LDA run on ScSiO (No. 166) finished: formation energy per atom = -2.32 eV atom⁻¹
r2SCAN+D3(BJ) run on C₄H₈N₂OS (No. 14), at 2 GPa finished: volume = 8.4 Å³ per atom [lab value: C4H8N2OS (P21/c) at ambient pressure: volume = 10.29 Å³/atom (298 K, diffraction)]
r2SCAN run on Zr₄NiCu (No. 97) finished: crystal density = 7.231 g/cm³, avg. NN distance rNN = 2.721 angstrom, cell length a = 6.570 angstrom, c lattice constant = 5.184 angstrom, average Ni-site bond length (10 nearest neighbors) = 2.747 angstrom
r2SCAN+D3(BJ) run on NbSn2S2Se4 (P3m1), +2.4% biaxial strain in the (0001) plane finished: cell length a = 3.690 angstrom, c lattice constant = 18.28 angstrom, crystal density = 5.474 g/cm³, avg. NN distance rNN = 2.680 angstrom, minimum distance from Se to its nearest neighbors = 2.728 angstrom, largest Se–ligand distance in the first coordination shell = 3.281 angstrom